Calculated properties

PdLa4PS2 (P2/m, no. 10) by PET-OMat-S (machine-learned potential) => bulk modulus 72 GPa
RuSc4 (R-3m, no. 166) by SevenNet-0 (machine-learned potential) => bulk modulus 69 GPa
RhCaO6Br (P312, no. 149) by GGA-PBEsol => bulk modulus 106 GPa
GaTi3C (Pm-3m, no. 221) by GGA-PBEsol => bulk modulus 165 GPa
Zn2MgTe3 (Imm2, no. 44) by GGA-PBEsol => bulk modulus 45 GPa
NiCo2Sn2 (Pmma) by PET-OMat-S (machine-learned potential) => bulk modulus 139 GPa
SnRaH6 (R-3, no. 148) by r²SCAN => bulk modulus 28 GPa
Ta2W2Co (I4/mmm), on the lattice of Ta2W2Ru by GGA-PBEsol => bulk modulus 216 GPa
YIn3Sc2P6 (P3m1, no. 156) by MACE-MPA-0 (machine-learned potential) => bulk modulus 86 GPa
RuMn3Y2Si4 (P-4m2, no. 115) by PET-OMat-S (machine-learned potential) => bulk modulus 131 GPa
Zn3CdS3Te (R3m, no. 160) by LDA => bulk modulus 67 GPa
Mo3Ru5 (P4/mmm, no. 123) by SevenNet-l3i5 (machine-learned potential) (remark: doubtful: the cell is unstable against strain in DFT) => bulk modulus 286 GPa
YGeTaO6 (P-31c) by GGA-PBEsol => bulk modulus 166 GPa
TaW2ZrSi4 (C2/m, no. 12) by PET-OMat-S (machine-learned potential) => bulk modulus 167 GPa
Bi3Hg3Te5Se (Cm, no. 8) by r²SCAN (remark: doubtful: the cells may differ in a second way, such as a distortion that only some of them made, so their differences needn't come from the stated change) => bulk modulus 32 GPa
MoS2 (R-3m), on the lattice of NbS2 by HSE06+D3(BJ) => bulk modulus 36 GPa; vs experiment: unstrained MoS2 (P63/mmc): bulk modulus = 53.4 GPa (powder, energy-dispersive synchrotron XRD in a diamond anvil cell)